We ran DFT (PBE) on In₃Ni₂(0001) (P3̄m1, no. 164) (15.9-Å-thick slab) and found that its calculated energy band gap is 0.00 eV.

In the lab, TiC (Fm-3m) shows a mean surface energy of 1.19 J/m² (polycrystal). We ran DFT (PBEsol) on zinc-blende TiC(110) (F4̄3m, no. 216) (11.7-Å-thick slab) (remark: doubtful: it includes the strain energy of another functional's geometry) and found that its surface energy per unit area is 2.05 J m⁻².

When N on the C site (NC) in ordered Hf₀.₅Zr₀.₅C (R3̄m, no. 166) (1 out of 14) is calculated with AM05 (remark: doubtful: it includes the strain energy of another functional's geometry), the substitution energy E_sub is -2.56 eV.

We ran DFT-LDA on Ta substituting for Ti in Mg2TiGeO6 (R3) (1 in 4) (remark: doubtful) and found that its substitution energy E_sub is 1.88 eV.

We ran DFT (PBEsol) on the (001) surface of InGaAlN3 (P21) (9.8 Å film) and found that its average distance from each atom to its closest neighbor is 1.902 Å, its slab thickness d between the centres of the outermost atoms is 8.480 Å and its closest atom–atom distance is 1.791 Å.

We ran DFT (PBE) on SiGe (Pmm2) and found that its formation energy from the elements is 0.03 eV per atom.

When the (100) surface of MnP-type ZrTe (Pnma) (14.8 Å film) is calculated with PET-MAD-S 1.6 (machine-learned potential), the surface energy per unit area is 1.30 J m⁻².

We ran TPSS on ordered HfTa₀.₂₅Nb₀.₇₅Re (P2/m, no. 10) and found that its calculated energy band gap is 0.00 eV.

We ran DFT (PBE) on GaAu(001) (Pnma, no. 62) (12.7-Å-thick slab) (remark: doubtful: it includes the strain energy of another functional's geometry) and found that its surface energy per unit area is 0.88 J m⁻².

When Cu₃Ni₂(001) (Immm, no. 71) (12.4-Å-thick slab) is calculated with optB88-vdW (remark: doubtful: it includes the strain energy of another functional's geometry), the surface energy per unit area is 1.79 J m⁻².

We ran PET-OMat-S (machine-learned potential) on Ga3Al2As3Sb2 (R3m) and found that its bulk modulus B is 54 GPa.

We ran DFT (PBEsol) on the (11-20) surface of delafossite AgAlO2 (R-3m) (5.8 Å film) and found that its ionization potential is 5.52 eV.

When the (0001) surface of hcp Au (P63/mmc) (7.3 Å film) is calculated with DFT (PBEsol), the average DOS within approximately ±0.2 eV of the Fermi level is 0.323 states/eV per atom.

We ran r2SCAN meta-GGA on GeSi₅(100) (Imm2, no. 44) (H-passivated thin film, t = 3.9 Å) and found that its γ (relative to bulk and molecular H₂) is 0.162 J m⁻².

When the (10-10) surface of Be2Cr (P63/mmc) (7.3 Å film) is calculated with DFT (PBE) (remark: doubtful), the average distance from each atom to its closest neighbor is 2.157 Å, the slab thickness d between the centres of the outermost atoms is 6.140 Å and the closest atom–atom distance is 2.011 Å.

We ran DFT (PBEsol) on Ag3Cr3SeS2Te3 (Cm) and found that its maximum spin magnetic moment on a single atom is 2.686 μ_B.

When neutral H in an interstitial position (Hᵢ) in fcc Ir (27 atoms per supercell) is calculated with DFT (PBE), the average DOS within approximately ±0.4 eV of the Fermi level is 0.879 states/eV per atom.

In the lab, undoped PbLi2GeS4 (I-42m) shows a band gap of 2.41 eV. When a neutral vacancy on the Li sublattice (VLi) in PbLi₂GeS₄ (I4̄2m, no. 121) (32 atoms per supercell) is calculated with r2SCAN meta-GGA, the calculated largest gap near E_F is 2.616 eV and the calculated electronic gap between occupied and empty levels is 0.000 eV.

When Si₉C(100) (Imm2, no. 44) (3.7-Å-thick slab) is calculated with DFT-LDA, the ionization potential is 5.30 eV.

We ran MACE-MPA-0+D3(BJ) (machine-learned potential) on neutral Li in an interstitial position (Liᵢ) in ordered Ga₁.₅Al₀.₅O₃ (Cm, no. 8) (30-atom supercell, referenced to the pure elements) and found that its defect formation energy is -0.54 eV.

When MgGeO₃(001) (C2/m, no. 12) (17.2-Å-thick slab) is calculated with r2SCAN meta-GGA, the electron affinity χ is 4.63 eV.

We ran DFT (PBE) on Au₂K₂GeSe₄(001) (Fddd, no. 70) (11.8-Å-thick slab) and found that its surface energy per unit area is 0.13 J m⁻².

We ran SevenNet-0 (machine-learned potential) on neutral Pt on the Al site (PtAl) in AlPtMo₆ (Pm3̄, no. 200) (32-atom supercell, referenced to the pure elements) and found that its defect formation energy is 0.34 eV.

When In₂Au(100) (P4/nmm, no. 129) (7.1-Å-thick slab) is calculated with DFT (PBE), the surface energy per unit area is 0.35 J m⁻².

We ran PBE+D3(BJ) on NbWS4 (R3m) and found that its cell length a is 3.228 Å and its length of lattice vector c is 35.45 Å.

We ran DFT (PBEsol) on InScYN₃ (Imm2, no. 44) and found that its cell length a is 3.310 Å, its lattice parameter b is 4.694 Å and its length of lattice vector c is 9.823 Å.

We ran DFT-LDA on the (110) surface of PtNiSi (F-43m) (7.7 Å film) and found that its average DOS within approximately ±0.2 eV of the Fermi level is 0.527 states/eV per atom.

When Ga on the Si site (GaSi) (site 1 of 5) in ordered Sn₀.₀₆₂₅Ge₀.₀₆₂₅Si₀.₈₇₅ (P4̄2m, no. 111) (1 out of 28) is calculated with DFT (PBE), the cell length a is 5.560 Å, the length of lattice vector c is 11.19 Å, the average nearest-neighbor distance at the 4-coordinate dopant site is 2.451 Å and the relative change in volume per atom is 0.607 %.

When a 2D form of ordered W₀.₅Mo₀.₅O₂ (Cm, no. 8) (number of layers: 2) is calculated with PBE+D3(BJ), the electron affinity χ is 5.35 eV.

We ran DFT (PBEsol) on Zn4Hf3ZrO12 (R3) and found that its hole conductivity effective mass (directional harmonic mean) is 2.734 m_e and its ΔE_mix vs. R3c ZnZrO₃ and R3c ZnHfO₃ is 0.356 meV atom⁻¹.

When ordered Mg₀.₅Zn₀.₅O (Cm, no. 8) is calculated with PET-OMat-S+D3(BJ) (machine-learned potential), the volume per atom is 12.0 Å3/atom.

We ran MACE-MPA-0 (machine-learned potential) on NiSi(110) (Pmmn, no. 59) (8.9-Å-thick slab) (remark: doubtful) and found that its surface energy per unit area is 1.17 J m⁻².